{"formula": "palladium nickel germanide PdNiGe2", "sg": "P21/c, No. 14", "case": "+1.5% (001) biaxial strain", "xc": "GGA-PBE", "computed energy gap [eV]": 0.0}
{"formula": "mullite-type Bi2Al4O9", "case": "+4.5% [001]/[010] shear strain", "xc": "HSE06@PBE", "computed direct gap Eg,dir [eV]": 3.992}
{"formula": "hafnium titanium vanadium nitride Hf3TiVN5", "sg": "Imm2, No. 44", "xc": "GGA-PBE", "remark": "doubtful", "longest Hf bond length in the first coordination shell [angstrom]": 2.265}
{"formula": "BaPbZr2O6", "sg": "Pmm2", "case": "-1.5% uniaxial strain along [001]", "xc": "rVV10", "remark": "doubtful", "harmonic average of the effective mass of holes over crystal directions [m_0]": 1.624}
{"formula": "Ga2B3N3P2", "sg": "Cm, No. 8", "case": "lattice fixed to that of Al2B3N3P2", "xc": "GGA-PBE", "electron band mass [m_0]": 0.41}
{"formula": "GaBi (gallium bismide)", "sg": "P63/mmc, No. 194", "xc": "GGA-PBE", "ΔHf [eV per atom]": 0.1}
{"formula": "Mo6PtNi intermetallic", "sg": "P4/mmm, No. 123", "case": "lattice fixed to that of Fe6PtNi", "xc": "GGA-PBEsol", "mean NN distance [angstrom]": 2.477, "mean first-shell distance at the Mo site [angstrom]": 2.614}
{"formula": "ordered Zr0.5Ti0.5O2", "sg": "Cmmm, No. 65", "case": "-0.8% (100) biaxial strain", "xc": "GGA-PBE", "computed direct gap Eg,dir [eV]": 2.232, "experiment": "unstrained Zr0.5Ti0.5O2 (alloy, Pbcn): band gap 3.65 eV (diffuse reflectance at room temperature)"}
{"formula": "ordered Sn0.375Si0.625", "sg": "Cm, No. 8", "case": "-1.2% [100] uniaxial strain", "xc": "GGA-PBE", "remark": "doubtful", "DOS within ~0.4 eV of EF [states/eV per atom]": 0.101}
{"formula": "zinc-blende aluminium nitride", "case": "-1.6% (110) biaxial strain", "xc": "HSE06@PBE", "computed direct gap Eg,dir [eV]": 5.471, "experiment": "AlN (F-43m): smallest direct gap 5.93 eV (film, spectroscopic ellipsometry)"}
{"formula": "W3Re intermetallic", "sg": "P2/m, No. 10", "case": "+2% (001) biaxial strain", "xc": "PET-MAD-S 1.6 (machine-learned potential)", "energy difference ΔE with respect to the unstrained lattice [meV per atom]": 15.53, "mean in-plane stress σ∥ (positive = tensile) [GPa]": 7.823}
{"formula": "LiCdIn2 intermetallic", "sg": "F-43m, No. 216", "xc": "GGA-PBEsol", "computed energy gap [eV]": 0.0}
{"formula": "InSb (indium monoantimonide)", "sg": "Pmmn, No. 59", "xc": "GGA-PBE", "DOS within ~0.4 eV of EF [states/eV per atom]": 0.452}
{"formula": "lithium tantalum niobium oxide Li2TaNbO6", "sg": "P4/m, No. 83", "case": "at a pressure of 3 GPa", "xc": "GGA-PBE", "ΔV/V0 [%]": -1.962}
{"formula": "cubic SnTiO3", "sg": "Pm-3m", "xc": "GGA-PBEsol", "computed direct gap Eg,dir [eV]": 1.038}
{"formula": "Ca2VN3", "sg": "C2/c", "case": "+0.75% biaxial strain in the (001) plane", "xc": "GGA-PBEsol", "remark": "without LO-TO splitting", "highest optical phonon frequency at Γ [cm-1]": 926}